DFT results

With r²SCAN, we obtain for Hf3Fe2Ni2Si4 (Imm2) a maximum local moment m_max of 1.87 Bohr magnetons, a net magnetization of 0.00 T, an absolute DOS spin polarization at EF of 0.0 % and a lowest energy among non-FM spin configurations, referenced to FM of -61.3 meV per magnetic atom.
With r2SCAN+U, we obtain for CsFeGeO4 (P6_3) a maximum local moment m_max of 3.80 Bohr magnetons, a net magnetization of 0.00 T and a lowest energy among non-FM spin configurations, referenced to FM of -14 meV per magnetic atom.
Calculations on Cs4NaNi3O8 (Amm2) with r²SCAN yield a maximum local moment m_max of 0.93 Bohr magnetons and a net magnetization of 0.00 T.
Experimentally, VFe (Pm-3m) has an ordered moment of 0.9 μB (for Fe, ordered alloy, sublattice average, slight atomic disorder, neutron diffraction) and a net moment of 0.41 μB/atom (roughly). With GGA-PBE, we obtain for VFe (Pm-3m) a maximum local moment m_max of 1.16 Bohr magnetons, a net magnetization of 0.39 T, an absolute DOS spin polarization at EF of 64 % and a lowest energy among non-FM spin configurations, referenced to FM of 13.2 meV per magnetic atom.
Calculations on Eu2C6S (P-3m1) with r²SCAN yield a maximum local moment m_max of 6.77 Bohr magnetons, a net magnetization of 1.30 T, an absolute DOS spin polarization at EF of 35 % and a lowest energy among non-FM spin configurations, referenced to FM of 6 meV per magnetic atom.
Calculations on CaEuN (R3m) with r2SCAN+rVV10 (remark: the magnetic order is undecided) yield a maximum local moment m_max of 6.55 Bohr magnetons, a net magnetization of 0.00 T, an absolute DOS spin polarization at EF of 0.0 % and a lowest energy among non-FM spin configurations, referenced to FM of -1 meV per magnetic atom.
With r²SCAN, we obtain for Ce2MgOs (P4/mmm) a maximum local moment m_max of 0.40 Bohr magnetons, a net magnetization of 0.12 T, an absolute DOS spin polarization at EF of 9 % and a lowest energy among non-FM spin configurations, referenced to FM of 4 meV per magnetic atom.
Calculations on FeSc2O4(OH) (P3m1) with r²SCAN yield a maximum local moment m_max of 3.64 Bohr magnetons, a net magnetization of 0.00 T and a lowest energy among non-FM spin configurations, referenced to FM of -305 meV per magnetic atom.
With r2SCAN+rVV10, we obtain for RbMn4As3 (P4/mmm) a maximum local moment m_max of 3.94 Bohr magnetons, a net magnetization of 0.00 T and a lowest energy among non-FM spin configurations, referenced to FM of -392 meV per magnetic atom.
Calculations on Fe2CoIr (Fm-3m) with r²SCAN yield a maximum local moment m_max of 3.27 Bohr magnetons, a net magnetization of 2.12 T, an absolute DOS spin polarization at EF of 59 % and a lowest energy among non-FM spin configurations, referenced to FM of 182.5 meV per magnetic atom.
Calculations on Cs2Cr3Se4 (Fmm2) with GGA-PBE yield a maximum local moment m_max of 3.11 Bohr magnetons, a net magnetization of 0.00 T and a lowest energy among non-FM spin configurations, referenced to FM of -199 meV per magnetic atom.
Calculations on Nb2FeB2 (P4/mbm) with GGA-PBE yield a maximum local moment m_max of 1.85 Bohr magnetons, a net magnetization of 0.00 T, an absolute DOS spin polarization at EF of 0.0 % and a lowest energy among non-FM spin configurations, referenced to FM of -32 meV per magnetic atom.
With r²SCAN, we obtain for Ba2Fe3O6Te (Fmm2) a maximum local moment m_max of 3.50 Bohr magnetons, a net magnetization of 0.00 T and a lowest energy among non-FM spin configurations, referenced to FM of -473 meV per magnetic atom.
With r²SCAN, we obtain for RuReBr2Cl4 (C2/m) a maximum local moment m_max of 1.61 Bohr magnetons, a net magnetization of 0.00 T and a lowest energy among non-FM spin configurations, referenced to FM of -117 meV per magnetic atom.
Calculations on Eu2MgHfO6 (R3) with r²SCAN yield a maximum local moment m_max of 6.01 Bohr magnetons.
Calculations on Ca2MnOsO6 (P2_1/c) with r2SCAN+U yield a maximum local moment m_max of 3.36 Bohr magnetons, a net magnetization of 0.00 T and a lowest energy among non-FM spin configurations, referenced to FM of -95 meV per magnetic atom.
With r2SCAN+U, we obtain for Cr2HF7 (I4_1md) a maximum local moment m_max of 2.39 Bohr magnetons, a net magnetization of 0.00 T and a lowest energy among non-FM spin configurations, referenced to FM of -9 meV per magnetic atom.
With r2SCAN+U, we obtain for MnAs2O5 (P1) a maximum local moment m_max of 4.23 Bohr magnetons, a net magnetization of 0.00 T and a lowest energy among non-FM spin configurations, referenced to FM of -59 meV per magnetic atom.
With r²SCAN, we obtain for Mn7ThO12 (P1) a maximum local moment m_max of 4.05 Bohr magnetons, a net magnetization of 0.16 T and a lowest energy among non-FM spin configurations, referenced to FM of -38 meV per magnetic atom.
With GGA-PBE, we obtain for AgMnF4 (R-3) a maximum local moment m_max of 3.13 Bohr magnetons, a net magnetization of 0.50 T and a lowest energy among non-FM spin configurations, referenced to FM of 8 meV per magnetic atom.
Calculations on Cs3Co4O8 (P1) with r2SCAN+U yield a maximum local moment m_max of 2.88 Bohr magnetons, a net magnetization of 0.04 T and a lowest energy among non-FM spin configurations, referenced to FM of -343 meV per magnetic atom.
With GGA-PBE, we obtain for ZnCoMn2F8 (Immm) a maximum local moment m_max of 4.18 Bohr magnetons, a net magnetization of 0.00 T and a lowest energy among non-FM spin configurations, referenced to FM of -29 meV per magnetic atom.
Calculations on FeSnTe2 (P-1) with GGA-PBE yield a maximum local moment m_max of 2.59 Bohr magnetons, a net magnetization of 0.00 T and a lowest energy among non-FM spin configurations, referenced to FM of -147 meV per magnetic atom.
Calculations on La2CuTiO6 (P2_1/c) with r²SCAN yield a maximum local moment m_max of 0.67 Bohr magnetons, a net magnetization of 0.00 T and a lowest energy among non-FM spin configurations, referenced to FM of -5 meV per magnetic atom.